{"compound": "monoclinic tin tungsten oxide (SnWO5)", "space_group": "Cc", "system": "external pressure of 2 GPa", "method": "r2SCAN meta-GGA", "a-axis length [Å]": 12.98, "unit cell dimension b [Å]": 4.818, "unit-cell parameter c [Å]": 5.500, "ρ [g cm⁻³]": 7.668, "mean nearest-neighbour distance [Å]": 1.871, "shortest Sn–X distance (X in the first shell) [Å]": 1.939}
{"compound": "monoclinic Rh2AuAg intermetallic", "space_group": "P2/m", "method": "AM05", "near-Fermi-level density of states (DOS, window half-width ≈ 0.2 eV) [states/eV per atom]": 1.371, "⟨vF⟩ [10⁵ m/s]": 3.182}
{"compound": "w-BN", "system": "+3% biaxial strain in (0001), no Poisson relaxation", "method": "DFT (PBE)", "theoretical VBM–CBM gap [eV]": 5.4, "measured": "unstrained BN (hexagonal, P63/mmc): band gap 6.4 eV (approximate)"}
{"compound": "anatase-type SnO2", "space_group": "I41/amd", "method": "PET-OMAD-S (machine-learned potential)", "cell volume per atom [Å^3/atom]": 14, "measured": "SnO2 (P42/mnm): volume 11.91 Å³/atom (diffraction)"}
{"compound": "rhombohedral YNbCS", "space_group": "R3m", "system": "external pressure of 3 GPa", "method": "PET-MAD-S 1.6 (machine-learned potential)", "cell volume per atom [Å^3/atom]": 16}
{"compound": "rhombohedral sodium tantalum nitride (NaTaN2)", "space_group": "R-3m", "system": "ε_biax = +1.5% in the (0001) plane", "method": "DFT-LDA", "strain energy Es [meV per atom]": 8.059, "mean in-plane normal stress in the tension-positive convention [GPa]": 7.343}
{"compound": "tetragonal lead aluminum niobium oxide (Pb2AlNbO6)", "space_group": "P4/mmm", "method": "HSE06@PBE", "theoretical lowest direct bandgap [eV]": 2.479}
{"compound": "t-HfO2", "system": "external pressure of 12 GPa", "method": "DFT (PBEsol)", "lowest zone-center optical phonon frequency (negative if imaginary) [cm^-1]": 117.3, "relative permittivity εr (electronic contribution, averaged over directions)": 5.189, "measured": "HfO2 (phase not stated) at ambient pressure: electronic permittivity 4 (from refractive index squared)"}